Within r2SCAN+rVV10, monoclinic bismuth gallium titanium sulfide BiGaTiS5 in P21/m, No. 11 is found to have a V/N of 23.1 Å^3/atom. Ba2ZnZrS5 in Pca21 (no spin) was studied in r2SCAN, where its V/N equals 26.3 Å^3/atom. Within r2SCAN, monoclinic barium strontium iron nitride Ba2SrFeN3 in P21/m, No. 11 is found to have a V/N of 20.2 Å^3/atom. triclinic Cu2AgPO4 in P-1, No. 2 was studied in r2SCAN+rVV10, where its V/N equals 11.6 Å^3/atom. NaCa2CuS3 in R3m was studied in r2SCAN, where its V/N equals 21.7 Å^3/atom. Within r2SCAN, orthorhombic strontium ruthenium silicide SrRu2Si in Pnma, No. 62 is found to have a V/N of 18.4 Å^3/atom. Fe3Al in Fm-3m was studied in r2SCAN, where its V/N equals 12.1 Å^3/atom. antiperovskite ZnCo3C was studied in r2SCAN, where its V/N equals 10.3 Å^3/atom. monoclinic silver bismuth telluride Ag2Bi4Te7 in P21/m, No. 11 (NM calculation) was studied in r2SCAN+rVV10, where its V/N equals 31.3 Å^3/atom. Within r2SCAN, monoclinic magnesium nickel titanium nitride Mg2NiTi5N8 in C2/m, No. 12 is found to have a V/N of 10.1 Å^3/atom. monoclinic Co2SrGeO6 in C2/m, No. 12 was studied in r2SCAN+U, where its V/N equals 12.2 Å^3/atom. Within r2SCAN, orthorhombic NbCrCo2 intermetallic in Cmcm, No. 63 is found to have a V/N of 13.2 Å^3/atom. Within r2SCAN, trigonal rubidium niobium oxide RbNbO3 in P-31c, No. 163 is found to have a V/N of 16.3 Å^3/atom. As measured, RbNbO3 (P-1) has a volume of 17.24 Å³/atom (diffraction). cubic Y4MgFe intermetallic in F-43m, No. 216 was studied in r2SCAN, where its V/N equals 27.7 Å^3/atom. Within r2SCAN+rVV10, cubic copper telluride Cu2Te in Fm-3m, No. 225 is found to have a V/N of 18.8 Å^3/atom. monoclinic aluminum tungsten oxide AlWO5 in Pc, No. 7 was studied in HSE06+D3, where its V/N equals 11.2 Å^3/atom. Within r2SCAN, Ag2ZnSiS4 in P1 is found to have a V/N of 20.8 Å^3/atom. tetragonal PdAu intermetallic in I41/amd, No. 141 was studied in r2SCAN, where its V/N equals 16.2 Å^3/atom. Within r2SCAN, tetragonal scandium iridium aluminum boride Sc2Ir5AlB2 in P4/mbm, No. 127 is found to have a V/N of 13.2 Å^3/atom. Within r2SCAN, trigonal ruthenium niobium oxide RuNb2O6 in P321, No. 150 is found to have a V/N of 11.1 Å^3/atom. Within r2SCAN, BiCrO3 in R3c is found to have a V/N of 11.9 Å^3/atom. Measurements on BiCrO3 (C2/c) find a volume of 11.79 Å³/atom (130 K, diffraction). Within r2SCAN, orthorhombic palladium ruthenium oxide PdRu2O4 in Ima2, No. 46 is found to have a V/N of 11.3 Å^3/atom. tetragonal zinc molybdenum oxide Zn3MoO6 in P-421m, No. 113 was studied in r2SCAN, where its V/N equals 11.7 Å^3/atom. monoclinic lithium yttrium iron telluride Li3Y2Fe5Te10 in C2/m, No. 12 was studied in r2SCAN, where its V/N equals 25.1 Å^3/atom.